{"compound": "double perovskite lanthanum cobalt manganese oxide", "space_group": "P2_1/c", "experiment": "saturation moment per atom = 0.568 μB (powder, 5 K, vibrating-sample magnetometry at 5 T)", "method": "r2SCAN+U", "largest atomic moment [μB]": 2.76, "magnetisation [T]": 0.59, "lead of parallel spins over the best other order [meV per magnetic atom]": 25}
{"compound": "GdScF6", "space_group": "R-3", "method": "r2SCAN+rVV10", "largest atomic moment [μB]": 6.84, "magnetisation [T]": 0.66, "lead of parallel spins over the best other order [meV per magnetic atom]": 0.0}
{"compound": "orthorhombic RbMnFeS3 (rubidium manganese iron sulfide)", "space_group": "C222_1", "method": "r2SCAN+rVV10", "largest atomic moment [μB]": 3.52, "magnetisation [T]": 0.00, "lead of parallel spins over the best other order [meV per magnetic atom]": -584}
{"compound": "rhombohedral NaMnIO6", "space_group": "R-3", "method": "r²SCAN", "largest atomic moment [μB]": 2.46, "magnetisation [T]": 0.00, "lead of parallel spins over the best other order [meV per magnetic atom]": -4}
{"compound": "CsTiF4", "space_group": "P4/nmm", "method": "r2SCAN+U", "largest atomic moment [μB]": 0.69, "magnetisation [T]": 0.00, "lead of parallel spins over the best other order [meV per magnetic atom]": -17}
{"compound": "rhombohedral Na2NiPdF6 (sodium nickel palladium fluoride)", "space_group": "R3", "method": "r²SCAN", "largest atomic moment [μB]": 1.65, "magnetisation [T]": 0.00}
{"compound": "rhombohedral Mn2FeNbO6 (manganese iron niobium oxide)", "space_group": "R3", "method": "r²SCAN", "largest atomic moment [μB]": 4.05, "magnetisation [T]": 0.00, "lead of parallel spins over the best other order [meV per magnetic atom]": -151}
{"compound": "VNiAs", "space_group": "Pnma", "method": "r²SCAN", "largest atomic moment [μB]": 1.80, "magnetisation [T]": 0.00, "size of the spin polarisation at Fermi level [%]": 0.0, "lead of parallel spins over the best other order [meV per magnetic atom]": -70.5}
{"compound": "infinite-layer CaCuO2", "experiment": "ordered moment = 0.51 μB (for Cu)", "method": "r2SCAN+rVV10", "largest atomic moment [μB]": 0.47, "magnetisation [T]": 0.00, "lead of parallel spins over the best other order [meV per magnetic atom]": -39.1}
{"compound": "CuCrZr2Se4", "space_group": "P-3m1", "method": "r2SCAN+rVV10", "largest atomic moment [μB]": 3.65, "magnetisation [T]": 0.00, "size of the spin polarisation at Fermi level [%]": 0.0, "lead of parallel spins over the best other order [meV per magnetic atom]": -3}
{"compound": "FeZrF6", "space_group": "R-3", "method": "r²SCAN", "largest atomic moment [μB]": 3.45, "magnetisation [T]": 0.00}
{"compound": "tetragonal Mn-Pt-Cu-Ga compound Mn6Pt9Cu2Ga2", "space_group": "P4mm", "method": "r²SCAN", "largest atomic moment [μB]": 4.05, "magnetisation [T]": 0.00, "size of the spin polarisation at Fermi level [%]": 0.0, "lead of parallel spins over the best other order [meV per magnetic atom]": -173}